Simulation summary

formula & space group & system & method & result & measured \\
\hline
Ag₃In₃BiSb & Pm, monoclinic & - & DFT (r2SCAN) & volume 24.7 Å^3/atom & - \\
Sr₂ZrTiO₆ & P4/mcc, tetragonal & - & DFT (PBEsol) & computed lowest direct bandgap 2.636 eV & - \\
SnSe & - & ultrathin sheet, in-plane εxx = εyy = +1.5% & HSE06@PBE & conduction band minimum below the vacuum level 3.39 eV & - \\
rock-salt NaCl & Fm-3m & at 2 GPa & PET-OMat-S+D3(BJ) (machine-learned potential) & volume 20.4 Å^3/atom & NaCl (Fm-3m) at ambient pressure: volume = 22.43 Å³/atom (298 K, diffraction) \\